[r²SCAN+rVV10] B2 ScMg [Pm3̄m, #221]: volume = 23.1 Å^3/atom
[r²SCAN+rVV10] rhombohedral graphite (carbon) [R3̄m, #166], input structure: variant 2 in space group R3̄m: volume = 8.7 Å^3/atom; vs lab value: volume = 8.74 Å³/atom (diffraction)
[LDA] β-gallium selenide: volume = 23.6 Å^3/atom; vs lab value: volume = 24.24 Å³/atom (diffraction)
[PBE+D3(BJ)] SnInHgAu₂ [P6̄m2, #187]: volume = 23.3 Å^3/atom